Calculated properties

Ge2Si3 [R-3m] by PBE => average volume per atom 21.7 A^3/atom
MoP [P-6m2], -1.5% biaxial strain in the (0001) plane, other dimensions held by PBE+D2 => DOS near EF (about ±0.2 eV) 0.368 states/eV per atom, mean Fermi speed 6.512 10⁵ m/s, ΔE vs. the undeformed cell 9.914 meV/atom, half-trace of the in-plane stress tensor (compression negative) -7.679 GPa
trigonal Hf2Si3C5 [P3m1] by HSE06@PBE => calculated bandgap energy 2.04 eV
SnSi7C8 [Cm], +4.5% shear strain between [001] and [010] by LDA => calculated bandgap energy 1.39 eV
orthorhombic ZnSnCTe [I2_12_12_1], +2% biaxial strain in the (001) plane by PET-OMat-S (machine-learned potential) => average volume per atom 22.9 A^3/atom
tetragonal InAgTe2 [P-42_1m] by PBEsol+SOC (remark: doubtful) => DOS near EF (about ±0.2 eV) 0.254 states/eV per atom
orthorhombic Ca3PSb [Pmm2] by PBE => lowest optical phonon frequency at Γ (imaginary shown as negative) 62.44 cm^-1
hexagonal Ta6AsP5 [P-62m], +2% uniaxial strain along [0001] by PBEsol => average volume per atom 15.7 A^3/atom
rhombohedral SnGe2Si2 [R3m] by PBE (remark: without LO-TO splitting) => highest-frequency Γ mode without LO–TO splitting 370 cm^-1
BaSrZr2O6 [Imm2] by PBE (remark: doubtful: the cell may not be fully relaxed) => enthalpy of formation -3.28 eV/atom
delta-TiH2 [Fm-3m] by PBEsol => DOS near EF (about ±0.2 eV) 0.564 states/eV per atom, mean Fermi speed 1.943 10⁵ m/s, directionally averaged bare plasma frequency 2.936 eV, orientation-averaged ρλ product 10.75 10⁻¹⁶ Ω m²
cubic diamond (C), -1% biaxial strain in the (001) plane by PBE+D3(BJ) => calculated bandgap energy 4.08 eV [measured: unstrained C (diamond, Fd-3m): band gap 5.5 eV (298 K)]
GeSi5C5Sn [R3] by MS2 => enthalpy of formation 0.09 eV/atom
Li3BiS3 [R3c] by PBEsol (remark: without LO-TO splitting) => highest-frequency Γ mode without LO–TO splitting 435 cm^-1
HgZnGaSb2 [P2/m], on the lattice of HgZnGaBi2 by PBE => nearest-neighbor distance averaged over all atoms 2.913 Å, ⟨d⟩ from the Sb site to its 2 NNs 2.780 Å
beta-Ge3N4 by PBE => average volume per atom 13.0 A^3/atom
vacancy-ordered double perovskite Cs2MoCl6 by MACE-MPA-0 (machine-learned potential) => polycrystalline longitudinal sound velocity 1.831 km s⁻¹, polycrystalline transverse sound velocity 1.059 km s⁻¹, θD from elastic constants 107.1 K
tetragonal Pb2TiSnO6 [I4/m], +1% biaxial strain in the (110) plane by HSE06 => calculated minimum vertical band gap 3.319 eV
cubic Cu3SbS4 [I-43m], on the lattice of Na3SbS4 by rSCAN => calculated minimum vertical band gap 0.602 eV [measured: unstrained Cu3SbS4 (famatinite, I-42m): band gap 0.74 eV (298 K)]
monoclinic ZrNb2MoN4 [Cm] by r2SCAN => DOS near EF (about ±0.2 eV) 0.262 states/eV per atom
WTaS2Se2, two-dimensional (2D) nanosheet by PBE => enthalpy of formation -0.79 eV/atom
monoclinic Ga3AlN4 [Cm] by PBEsol => average volume per atom 11.1 A^3/atom
monoclinic Cr3Se4 [C2/m], on the lattice of Ni3Se4 by PBE => DOS near EF (about ±0.2 eV) 0.413 states/eV per atom, spin polarization near the Fermi level 69.87 %, highest spin magnetic moment among all atomic sites 3.227 Bohr magnetons
rhombohedral InGaN2 [R-3m] by PET-OMAD-S+D3(BJ) (machine-learned potential) => K0 203 GPa
In3Ga2N5 [C2/m] by PBEsol => mass per unit volume 8.084 g/cc, nearest-neighbor distance averaged over all atoms 2.143 Å, a-axis length 9.954 Å, b lattice parameter 4.530 Å, lattice parameter c 7.056 Å, β (conventional cell) 134.3 degrees
cubic GaAs by HSE06@PBE => calculated bandgap energy 0.86 eV [measured: band gap 1.42 eV (zincblende, 300 K, spectroscopic ellipsometry)]
hexagonal LaAg2 [P6/mmm] by MS2 => calculated bandgap energy 0.00 eV
InGa3S4 [P3m1] by r²SCAN+D3(BJ) => average electron effective mass 0.56 m_e
rhombohedral Y2ScInN4 [R3m] by r2SCAN => hole eff. mass (directional harmonic avg.) 0.445 m_e
CsPbF3 [I4/mcm] by HSE06@PBE => calculated bandgap energy 4.20 eV
cubic W3Cr3B [Fd-3m] by PBE => a-axis length 11.32 Å
Zr2AlN MAX phase, -1% biaxial strain in the (0001) plane by PBE => calculated bandgap energy 0.00 eV